Crystal	Space group	Case	Theory	Remark	Result	experiment
Mn$_2$CoAl$_3$	P4/mmm, No. 123	-	rSCAN	-	total magnetic moment per atom 0.8 μB per atom	-
BaPbNCl	Pmm2, No. 25	pressurized to 3 GPa	PBEsol	-	mean atomic volume 24 Å³/atom	-
Mo$_2$As$_2$P	Cm, No. 8	-	PET-OMat-S (machine-learned potential)	-	mean atomic volume 17 Å³/atom	-
ZrRh$_4$Ga$_3$	R-3m, No. 166	(0001) plane strained biaxially by +2%	WC	-	calculated band gap 0.0 eV	-
ordered Ga$_{0.5}$Al$_{0.5}$Sb	Cm, No. 8	-	r2SCAN	-	directionally averaged hole effective mass (harmonic mean) 0.150 mₑ	-
LaY$_4$ScO$_9$	Cm, No. 8	-	r2SCAN	-	electron band mass 1.26 mₑ	-
MoRuCo	P63/mmc	-	r2SCAN	-	ΔH$_f$ 0.1 eV/atom	-
GaNbO4	C2/m	-	PBEsol	-	mean atomic volume 12 Å³/atom	GaNbO4 (C2): volume = 12.59 Å³/atom (diffraction)
C$_{10}$H$_{10}$O$_4$Te$_2$	P-1, No. 2	pressurized to 1.5 GPa	r²SCAN+D3(BJ)	-	calculated band gap 2.5 eV	-
Sr$_2$BiTaO$_6$	Fm-3m, No. 225	-	AM05	without LO-TO splitting	highest Γ-point phonon frequency 839 cm^-1	-
Co$_4$Ag	R-3m, No. 166	with the lattice vectors of Co$_4$Cu	r2SCAN	-	density of states within about 0.2 eV of the Fermi energy 0.637 states/eV per atom; spin polarisation near the Fermi level -62.11 %; largest atomic spin magnetic moment 1.887 Bohr magnetons	-
MnZn$_2$	P4/mmm, No. 123	-	PET-OMat-S (machine-learned potential)	not the ground state	lowest q = 0 optical phonon frequency ν$_{opt}$ (minus sign if imaginary) 37.23 cm^-1	-
C$_2$H$_6$Zn	P2$_1$/c, No. 14	-	r²SCAN+D3(BJ)-ATM+SOC	-	ΔH$_f$ -0.1 eV/atom	-
Cs2BaZn2Te4	C2/m	-	PBEsol	-	lowest q = 0 optical phonon frequency ν$_{opt}$ (minus sign if imaginary) 31.70 cm^-1	-
LaMnC$_2$	P4$_1$, No. 76	-	r2SCAN	-	ρ 6.242 g cm⁻³; nearest-neighbor distance averaged over all atoms 1.890 Å; lattice constant a 3.942 Å; c-axis length 14.92 Å; mean distance between the manganese site and the 4 closest atoms 2.050 Å	-
MnSe	P6$_3$/mmc, No. 194	-	PET-OMat-S (machine-learned potential)	not the ground state	ΔH$_f$ -0.4 eV/atom	MnSe (Fm-3m): formation enthalpy = -154.9 kJ/mol